{"formula": "La2Sb", "sg": "P4/nmm", "xc": "MACE-MPA-0 (machine-learned potential)", "formation energy [eV atom⁻¹]": -0.89, "observed": "La2Sb (I4/mmm): formation enthalpy -293.8 kJ/mol (300 K, direct-reaction isoperibol calorimetry)"}
{"formula": "Ga2Al4N3P3", "sg": "P3m1", "case": "Sn substituting for Ga (4-fold site), 1 in 8", "xc": "DFT (LDA)", "theoretical E_LUMO − E_HOMO [eV]": 0.000}
{"formula": "V6RhPd", "sg": "Pm-3", "case": "neutral Rh vacancy, 32 atoms per supercell", "xc": "DFT-PBEsol", "DOS within ~0.4 eV of E_F [states/eV per atom]": 1.222}
{"formula": "Ta3WCu4Al4", "sg": "Cm", "xc": "DFT-HSE06", "DOS within ~0.4 eV of E_F [states/eV per atom]": 0.278}